Computed values

r²SCAN gives Th4NiN4 in P4/nmm, no. 129 an atomic volume of 16.8 A^3/atom. r2SCAN+U gives SnMn2O6 in P4_2/mnm, no. 136 an atomic volume of 10.2 A^3/atom. r2SCAN+rVV10 predicts that MoAl2Se4 in P1, no. 1 has an atomic volume of 23.2 A^3/atom. r²SCAN gives ordered Sn0.25Ge0.25Si0.5 in I-42d, no. 122 an atomic volume of 24.1 A^3/atom. r²SCAN gives AuPtAgO2 in C2/m, no. 12 an atomic volume of 14.2 A^3/atom. r2SCAN+rVV10 predicts that Fe4SnSe3S2 in P1 has an atomic volume of 22.2 A^3/atom. r2SCAN+rVV10 predicts that Mn3TeCl10 in Pnn2, no. 34 has an atomic volume of 23.6 A^3/atom. r2SCAN+rVV10 predicts that CuAgS in Cmcm, no. 63 has an atomic volume of 17.8 A^3/atom. As measured, it has a volume of 18.00 Å³/atom (diffraction). r²SCAN gives Mn2KH5 in Cmmm, no. 65 an atomic volume of 11.2 A^3/atom. r2SCAN+rVV10 predicts that Co2BPSe6 in P2_1/m, no. 11 has an atomic volume of 19.1 A^3/atom. r²SCAN gives Fe3Ni2Te3 in Cmcm, no. 63 an atomic volume of 17.9 A^3/atom. r²SCAN gives RbN in Pmmm, no. 47 an atomic volume of 33.7 A^3/atom.